Calculated properties

| crystal | symmetry | system | method | calculated band gap [eV] | experiment |
|---|---|---|---|---|---|
| CsAcTeSe | R3m | +0.5% [11-20] uniaxial strain | hybrid DFT (HSE06) | 2.75 | - |
| ScZrRh2 | P4/mmm | - | hybrid DFT (HSE06) | 0.00 | - |
| AgCuMgSnTe4 | I-4 | +2% [001] uniaxial strain | B3PW91 | 1.08 | - |
| InGa2N2As | P3m1 | external pressure of 5 GPa | DFT (r2SCAN) | 0.00 | - |
| BaSrAg4Ge2Si2 | Amm2 | (001)-plane biaxial strain: +4.5% | DFT (r2SCAN) | 0.00 | - |
| InGa2PSb2 | P3m1 | same cell size and shape as InGa2PAs2 | hybrid DFT (HSE06) | 0.00 | - |
| PdPt2Sb2 | R-3m | -2% uniaxial strain along [1-100] | DFT (PBEsol) | 0.00 | - |
| ordered In0.5Ga0.5P | Cmmm | - | B1WC | 1.83 | In0.5Ga0.5P (alloy, F-43m): band gap 1.9 eV (298 K, direct, random alloy (disordered Ga/In)) |
| NaAg2AlCl6 | R3 | - | evGW0@r2SCAN | 5.38 | - |
| NbWAl | I4mm | same cell size and shape as VWAl | hybrid DFT (HSE06) | 0.00 | - |
| α-calcium fluoride | - | under biaxial strain of +3% in the (110) plane, other dimensions fixed | revPBE0 | 10.06 | unstrained CaF2 (Fm-3m): band gap 12.0 eV (298 K) |
| cubic calcium tin oxide | - | - | HISS | 4.99 | CaSnO3 (Pnma): band gap 4.6 eV (powder, diffuse reflectance) |
| SnGe2Si7 | R3m | - | DFT (LDA) | 0.00 | - |
| Pd3Cd2 | I4/mmm | - | DFT (r2SCAN) | 0.00 | - |
| Co2Sn3Pb | Fmm2 | external pressure of 4 GPa | HISS+SOC | 0.00 | - |
| SnC2N2Te2 | P-1 | - | HISS | 2.48 | - |
| GeSi2 | P-3m1 | under biaxial strain of +1% in the (0001) plane, other dimensions fixed | DFT (r2SCAN) | 0.74 | - |
| Sc2ZnO4 | R3m | external pressure of 12 GPa | hybrid DFT (HSE06) | 4.49 | - |
| RbCl2 | I4/mmm | same cell size and shape as CsCl2 | hybrid DFT (HSE06) | 3.81 | - |
| K2MgCdAs2 | P-4m2 | - | GW (G0W0@r2SCAN) | 1.39 | - |
| SrZn2GaSi | I4mm | +0.8% [100] uniaxial strain | r2SCAN+D4 | 0.00 | - |
| NaAlAsH | P63mc | +2% [11-20] uniaxial strain | evGW@r2SCAN | 3.27 | - |
| Hf2TiS2Se4 | P-3m1 | - | DFT (LDA) | 0.00 | - |
| Pb3O4 | Pbam | - | hybrid DFT (HSE06) | 1.89 | Pb3O4 (red lead, P42/mbc): band gap 2.14 eV |
| AgAl7 | Cmmm | same cell size and shape as CuAl7 | DFT (LDA) | 0.00 | - |
| Li2Ga2Se3Te | C2 | (010)-plane biaxial strain: -2% | mBEEF | 2.65 | - |
| ordered ZnS0.25Se0.75 | P3m1 | external pressure of 3 GPa | DFT (PBEsol) | 1.49 | - |
| Pt3Au6ZnHg2 | Cmm2 | under biaxial strain of +2% in the (100) plane, other dimensions fixed | DFT (PBEsol) | 0.00 | - |
| Hf3CO2 | Immm | - | SCAN | 0.00 | - |
| In2BP3 | I-4m2 | +1.5% [001] uniaxial strain | hybrid DFT (HSE06) | 1.08 | - |
| strontium chloride (SrCl2) | P-3m1 | - | mTASK | 8.54 | SrCl2 (Fm-3m): band gap 7.5 eV (Cl K and L2) |
| Mg2LiInSe4 | Cm | - | LDA+SOC | 1.05 | - |